DFT results

crystal	space group	case	theory	atomic volume [Å³/atom]	observed
InZnSiN3	Cc, #9	(001) plane strained biaxially by +1.2%	PBEsol	12.0	-
MgSiO3	R32, #155	+1.2% axial strain in the [1-100] direction	rigid-ion Morse (force field)	9.1	unstrained MgSiO3 (Pbca): volume = 10.40 Å³/atom (diffraction)
Li2CoMn3O8	R-3m, #166	-	SevenNet-l3i5 (machine-learned potential)	10.2	-
Zr2Fe3Ge	P6_3/mmc, #194	+3% axial strain in the [0001] direction	SevenNet-0 (machine-learned potential)	15.1	-
SnCd3S4	P4/mmm, #123	-	rev-vdW-DF2	21.4	-
Hf2Ti3N5	R-3m, #166	(0001) plane strained biaxially by -1%	PBE	10.3	-
rocksalt SnS	-	-	LDA	22.9	volume = 24.39 Å³/atom (diffraction)
Ni3Pd	Fm-3m, #225	at a pressure of 8 GPa	MACE-MPA-0 (machine-learned potential)	11.7	-
K2AuNbO4	P-6m2, #187	-	PBE	17.8	-
BaO2	Pnma, #62	-	AM05	16.4	BaO2 (I4/mmm): volume = 16.33 Å³/atom (diffraction)
GaB4As5	Cm	-	r²SCAN	15.3	-
Fe4SbAs	P4mm, #99	-	PET-OMat-S (machine-learned potential)	14.6	-